Calculated properties

formula	space group	system	measured	functional	remark	result
Cu2InAlO4	C2/m	-	-	PBE	-	length of lattice vector a 11.65 Å; b lattice parameter 3.097 Å; c 5.490 Å; calculated density 5.640 g/cm³; mean NN distance 1.912 Å; interaxial angle β in the conventional cell 98.23 degrees
In₄NPSb₂	R3m	-	-	LAK	-	calculated energy band gap 0.0 eV
CaVO₂Se	Amm2	-	-	PBE	-	magnetic moment 0.2 μB/atom
zirconium silicate	C2/m	-	ZrSiO4 (I41/amd): volume 10.99 Å³/atom (diffraction)	MACE-MPA-0 (machine-learned potential)	-	atomic volume 13 A^3/atom
Cu₄NH	P-43m	under biaxial strain of -2.4% in the (001) plane	-	PET-OMat-S (machine-learned potential)	-	lowest optical-branch frequency at the BZ center (negative for an imaginary mode) 70.72 1/cm
In₂Ga₃AlAs₆ (indium gallium aluminum arsenide)	Cm	under biaxial strain of +1.5% in the (001) plane	-	r²SCAN	-	elastic strain energy 4.379 meV atom⁻¹; average in-plane stress (tensile positive) 1.810 GPa
MgMn₆Sn₆ intermetallic	P6/mmm	ferromagnetic (0001) sheets with alternating magnetization	MgMn6Sn6 (P6/mmm): ordered moment 2.32 μB (powder, for Mn, 2 K, neutron diffraction)	PBE	-	density of states within about 0.4 eV of the Fermi energy 0.736 states/eV per atom; maximum atom-resolved spin moment 2.512 Bohr magnetons; energy difference ΔE with respect to the ferromagnetically initialised state 28.87 meV per Mn atom
MoGe2	Pnma	+3% uniaxial strain along [001], other dimensions held	-	PBE	-	density of states within about 0.4 eV of the Fermi energy 0.174 states/eV per atom; elastic strain energy 13.45 meV atom⁻¹; uniaxial stress (+ tensile, − compressive) 8.758 GPa
Ba₂ZrTiO₆ (barium zirconium titanium oxide)	Amm2	under biaxial strain of +3% in the (001) plane	-	PBEsol	-	length of lattice vector a 8.304 Å; b lattice parameter 6.007 Å; c 5.760 Å; calculated density 5.892 g/cm³; mean NN distance 2.126 Å; shortest Ba nearest-neighbour distance 2.771 Å
Y₂ScAlO₆ (yttrium scandium aluminum oxide)	P4/mmm	-	-	PBE	-	me* 0.50 m_e
Ca₂AgSn intermetallic	Amm2	ε_[001] = -2.4%, uniaxial	-	PBEsol	-	maximum distance from Sn to its first-shell neighbors 3.209 Å; ⟨ε⊥⟩ 1.638 %
Sn₃Pb₃C₄Ge₂	P3m1	4.5 GPa	-	r²SCAN	-	density of states within about 0.4 eV of the Fermi energy 0.169 states/eV per atom
In₄Te₂SeS	-	free-standing 2D crystal	-	PBEsol	doubtful	ionization potential (IP) 5.2 eV
Ag2CoO2	R-3m	-	-	PBE	-	atomic volume 12 A^3/atom
AuNiPdSn intermetallic	P3m1	under biaxial strain of +1.2% in the (11-20) plane	-	PBE+SOC	-	density of states within about 0.2 eV of the Fermi energy 0.516 states/eV per atom; ⟨vF⟩ 4.472 10⁵ m/s
AuO2	Fd-3m	-	-	PET-OMat-S (machine-learned potential)	-	lowest optical-branch frequency at the BZ center (negative for an imaginary mode) -335.5 1/cm